With HSE06 hybrid DFT, we obtain for the (001) rocksalt CaS surface (film thickness 14.1 Å) a computed band gap of 3.45 eV. In experiments on bulk CaS (Fm-3m), the band gap is 4.41 eV.
Calculations on the (100) surface of ZrTiO4 [I-4m2] (5.9 Å film) with DFT (PBE) yield a computed band gap of 2.57 eV. When bulk ZrTiO4 (alloy, Pbcn) is measured, the band gap is 3.65 eV (diffuse reflectance at room temperature).
With HSE06 hybrid DFT, we obtain for monoclinic NbO10Ta3 [Pm, #6] a computed band gap of 3.50 eV.
With DFT (PBEsol), we obtain for D024 HfPd3 [P63/mmc] a computed band gap of 0.00 eV.
Calculations on GaAl2Bi3 [Imm2] with DFT (PBEsol) yield a computed band gap of 0.00 eV.
With PBE+D3(BJ), we obtain for hexagonal Mo2S2Se6SnTa [P-6m2, #187] a computed band gap of 0.00 eV.
Calculations on monoclinic AlGaInN3 [C2/m, #12] with HSE06@PBE yield a computed band gap of 2.56 eV.
Calculations on the (11-20) rhombohedral MgN2Si surface [R-3m, #166] (film thickness 5.7 Å) with DFT (PBE) yield a computed band gap of 2.28 eV. When bulk MgN2Si (wurtzite-type superstructure, orthorhombic, Pna21) is measured, the band gap is 5.6 eV (powder, X-ray absorption and emission spectroscopy).